Computed values

ramsdellite TiO2 in Pnma, interstitial Ag by the study of a defect (r2SCAN, against HSE06's band edges) -> mid-gap defect formation energy in the most favourable chemical-potential limit 1.48 eV, Ag_i formation energy (EF at midgap, elemental Ag reference) 1.48 eV
ScTi2V3Ga3C3 in Cmc21 by DFT (r2SCAN) -> crystal density 5.72 g/cm3, energy relative to the most stable decomposition products 51 meV atom⁻¹, cohesive energy per atom 5.57 eV per atom, N(EF) 0.43 per eV per atom
CsCuMoO4 in I-4 by r2SCAN+U -> shear modulus 9 GPa, Young's modulus 25 GPa
Gd3TaO4N2 in Cmc21 by hybrid DFT (HSE06) (remark: the magnetic order is undecided) -> net magnetic moment μ 0.00 μ_B/atom
D03 FeCo3 by DFT (r2SCAN) -> ΔHf -0.08 eV per atom
In8Ga7MoF32 in Pm by DFT (r2SCAN) -> volume 16.0 Å3/atom
Cd6HfO8 in Fm-3m by DFT (r2SCAN) -> crystal density 7.88 g/cm3, energy relative to the most stable decomposition products 67 meV atom⁻¹, cohesive energy per atom 4.07 eV per atom
PaNi5 in P6/mmm by DFT (r2SCAN) (remark: the magnetic order is undecided) -> net magnetic moment μ 0.12 μ_B/atom
Bi10Se3 in R-3m, (0001) surface by r2SCAN+rVV10 -> vacuum work function 4.16 eV
BaHgSe2 in I4/mcm by r2SCAN+rVV10 -> volume 31.6 Å3/atom [measured: BaHgSe2 (Pmc21): volume = 30.76 Å³/atom (153 K, diffraction)]
FeB2 in P21/m by DFT (r2SCAN) -> B0 328 GPa
Y3NiSn2 in Pnma by DFT (r2SCAN) -> B0 71 GPa
ordered GeSe0.75S0.25 in P-1, (001)-oriented surface by r2SCAN+rVV10 -> surface energy per unit area 0.25 J/m^2
Pd2Pt2Cu5Au11 in C2/m by DFT (r2SCAN) -> crystal density 16.42 g/cm3, energy relative to the most stable decomposition products 37 meV atom⁻¹, cohesive energy per atom 3.87 eV per atom, N(EF) 0.36 per eV per atom
BaLa9Al2N8 in P4mm by DFT (PBEsol) -> ρ(300 K) for 8 nm × 8 nm wire 110.5 μΩ-cm
Cd2ZnTeSe2 in P3m1 by r2SCAN+rVV10 -> crystal density 5.63 g/cm3, energy relative to the most stable decomposition products 21 meV atom⁻¹, cohesive energy per atom 2.71 eV per atom
Ba3FeMo2O12 in C2/c by r2SCAN+U -> net magnetic moment μ 0.00 μ_B/atom
KCoMnTe2 in Cc by DFT (r2SCAN) (remark: the magnetic order is undecided) -> maximum atomic magnetic moment μ_max 4.15 μB, volume magnetization μ0M 0.00 T
Cu6SnWS8 in P-4m2 by hybrid DFT (HSE06) -> theoretical band gap with SOC 0.60 eV
ScSi in Pnma by DFT (r2SCAN) -> ΔHf -0.86 eV per atom
Hf4C3Bi2 in R-3m by DFT (r2SCAN) -> net magnetic moment μ 0.00 μ_B/atom
CsAlGeO4 in P21 by DFT (r2SCAN) -> B0 46 GPa
ordered In1.5Ga0.5O3 in Pna21 by hybrid DFT (HSE06) -> volume 12.7 Å3/atom
BaSrGeO4 in P212121 by DFT (PBEsol) -> volume 15.4 Å3/atom
SrV2O5 in Pmmn, (011) surface by DFT (r2SCAN) -> surface energy per unit area 0.83 J/m^2
Os2Ga5Si in Fmmm by DFT (r2SCAN) -> shear modulus 38 GPa, Young's modulus 101 GPa
Sc2Hf2B7H in R-3m by DFT (r2SCAN) -> crystal density 7.40 g/cm3, energy relative to the most stable decomposition products 25 meV atom⁻¹, cohesive energy per atom 6.50 eV per atom, N(EF) 0.23 per eV per atom
Sn3O4 in P21/c by hybrid DFT (HSE06) -> volume 16.9 Å3/atom
Cu3Ge2Nb2O12 in Pn-3 by r2SCAN+U, under hydrostatic pressure -> bulk modulus under hydrostatic pressure 237 GPa
Ni2PdGe2 in P4/nmm by DFT (r2SCAN) -> crystal density 8.25 g/cm3, energy relative to the most stable decomposition products 177 meV atom⁻¹, cohesive energy per atom 4.42 eV per atom, N(EF) 0.26 per eV per atom
CuGe2N3 in Cmc21 by hybrid DFT (HSE06) -> theoretical smallest direct gap 1.70 eV, theoretical band gap with SOC 1.48 eV
CuReO4 in P3121 by DFT (r2SCAN) -> crystal density 5.19 g/cm3, energy relative to the most stable decomposition products 23 meV atom⁻¹, cohesive energy per atom 5.21 eV per atom [measured: CuReO4 (phase not stated): density = 5.7 g/cm³]